Computed values

CaF2-type NiSi2, -0.75% biaxial strain in the (001) plane
functional: GFN1-xTB (tight binding)
remark: without LO-TO splitting
highest optical phonon frequency at Γ: 198 cm⁻¹

SrCoCdGa2 (P4/mmm)
functional: MACE-MPA-0 (machine-learned potential)
remark: without LO-TO splitting
highest optical phonon frequency at Γ: 292 cm⁻¹

cubic Ca2ScBiO6 (calcium scandium bismuth oxide) (Fm-3m, cubic)
functional: GGA-PBEsol
remark: without LO-TO splitting
highest optical phonon frequency at Γ: 807 cm⁻¹

hexagonal Cs2NaP (cesium sodium phosphide) (P63/mmc, hexagonal)
functional: vdW-DF3-opt2
remark: without LO-TO splitting
highest optical phonon frequency at Γ: 176 cm⁻¹

Pb2SnZnTe4 (R-3m)
functional: SevenNet-0 (machine-learned potential)
remark: without LO-TO splitting
highest optical phonon frequency at Γ: 137 cm⁻¹

V3Pt5 (P4/mmm)
functional: GGA-PBEsol
remark: without LO-TO splitting
highest optical phonon frequency at Γ: 316 cm⁻¹

monoclinic AgAuSrO2 (silver gold strontium oxide) (C2/c, monoclinic)
functional: GGA-PBEsol
remark: without LO-TO splitting
highest optical phonon frequency at Γ: 557 cm⁻¹

tetragonal intermetallic Pd2NiSn (P4/mmm, tetragonal)
functional: HSE
remark: without LO-TO splitting
highest optical phonon frequency at Γ: 217 cm⁻¹

trigonal RbMnVF6 (rubidium manganese vanadium fluoride) (P312, trigonal)
functional: MACE-MPA-0 (machine-learned potential)
remark: without LO-TO splitting
highest optical phonon frequency at Γ: 481 cm⁻¹

orthorhombic intermetallic FePtPdNi (Pmm2, orthorhombic)
functional: EAM (force field)
remark: without LO-TO splitting
highest optical phonon frequency at Γ: 255 cm⁻¹

cubic intermetallic W6NiGa (Pm-3, cubic)
functional: SevenNet-0 (machine-learned potential)
remark: without LO-TO splitting
highest optical phonon frequency at Γ: 252 cm⁻¹

orthorhombic intermetallic PtNi7 (Cmmm, orthorhombic)
functional: PET-OMat-S (machine-learned potential)
remark: without LO-TO splitting
highest optical phonon frequency at Γ: 270 cm⁻¹

hexagonal Hf6Bi2As (hafnium bismuth arsenide) (P-62m, hexagonal)
functional: PET-OMat-S (machine-learned potential)
remark: without LO-TO splitting
highest optical phonon frequency at Γ: 260 cm⁻¹

cubic intermetallic VTaFe4 (F-43m, cubic)
functional: SevenNet-0 (machine-learned potential)
remark: without LO-TO splitting
highest optical phonon frequency at Γ: 334 cm⁻¹

monoclinic intermetallic Co2NiCu (P21/m, monoclinic)
functional: GGA-PBEsol
remark: without LO-TO splitting
highest optical phonon frequency at Γ: 301 cm⁻¹

Ni2Se3 (R-3m)
functional: rVV10
remark: without LO-TO splitting
highest optical phonon frequency at Γ: 224 cm⁻¹

triclinic C16H22Br6F2N2Si (P-1, triclinic)
functional: SevenNet-l3i5+D3(BJ) (machine-learned potential)
remark: without LO-TO splitting
highest optical phonon frequency at Γ: 3188 cm⁻¹

orthorhombic BiSbO4 (Cmc21, orthorhombic)
functional: MACE-MPA-0+D3(BJ) (machine-learned potential)
remark: without LO-TO splitting
highest optical phonon frequency at Γ: 782 cm⁻¹
lab value: BiSbO4 (C2/c): highest zone-centre phonon = 783 cm⁻¹ (powder, Raman)

rhombohedral C4F6 (R-3m, rhombohedral), +3% biaxial strain in the (0001) plane, other dimensions held
functional: PBEsol+D3(BJ)
remark: without LO-TO splitting
highest optical phonon frequency at Γ: 2339 cm⁻¹

monoclinic ordered YSc0.5In0.5N2 (C2/m, monoclinic)
functional: PET-OMat-S+D3(BJ) (machine-learned potential)
remark: without LO-TO splitting
highest optical phonon frequency at Γ: 579 cm⁻¹

monoclinic ZnMg5S2Te4 (Cm, monoclinic)
functional: PET-OMat-S (machine-learned potential)
remark: without LO-TO splitting
highest optical phonon frequency at Γ: 307 cm⁻¹

orthorhombic intermetallic MnFe2CoNi (Fmm2, orthorhombic)
functional: GGA-PBEsol
remark: without LO-TO splitting
highest optical phonon frequency at Γ: 316 cm⁻¹

monoclinic C4H6S (C2/c, monoclinic)
functional: rVV10
remark: without LO-TO splitting
highest optical phonon frequency at Γ: 3054 cm⁻¹

MnCo7 (Fm-3m)
functional: SevenNet-l3i5 (machine-learned potential)
remark: without LO-TO splitting
highest optical phonon frequency at Γ: 306 cm⁻¹